DFT results

formula, symmetry, system, functional, remark, result, measured
Cs3RhClF5, Cm, on the lattice of Rb3RhClF5, r2SCAN meta-GGA, doubtful, CBM effective mass 3.44 m₀, -
CdLi₂GeSe₂Te₂, No. 42, -, PET-OMAD-S (machine-learned potential), -, lowest zone-centre optic mode frequency (negative when imaginary) 39.36 cm-1, -
Ni, No. 223, -, GGA-PBEsol, -, R(589 nm) 59.67 %; 589 nm refractive index 3.033; extinction coefficient κ (λ = 589 nm) 3.717; 193 nm refractive index 0.929; extinction coefficient κ (λ = 193 nm) 2.068, Ni (Fm-3m): refractive index 1.74 (at 589 nm)
NiZr₃Ge₂Si₂, No. 25, at 5 gigapascals, PET-OMat-S (machine-learned potential), -, mean atomic volume 17 Å³ per atom, -
In2GaTe2S, P4mm, -, r²SCAN+D3(BJ), -, R(589 nm) 30.93 %; 589 nm refractive index 2.705; extinction coefficient κ (λ = 589 nm) 1.393; 193 nm refractive index 1.233; extinction coefficient κ (λ = 193 nm) 2.082, -
MoO₃, No. 63, +1.6% (100) biaxial strain, DFT-LDA, -, mean atomic volume 12 Å³ per atom, "unstrained MoO3 (Pnma): volume 12.68 Å³/atom (293 K, diffraction)"
Al₄Ni₂WTi, No. 25, -, rev-vdW-DF2, -, formation energy from the elements -0.3 eV per atom, -
Al₅Ti₄Ir, No. 123, -, HSEsol, -, calculated band gap 0.0 eV, -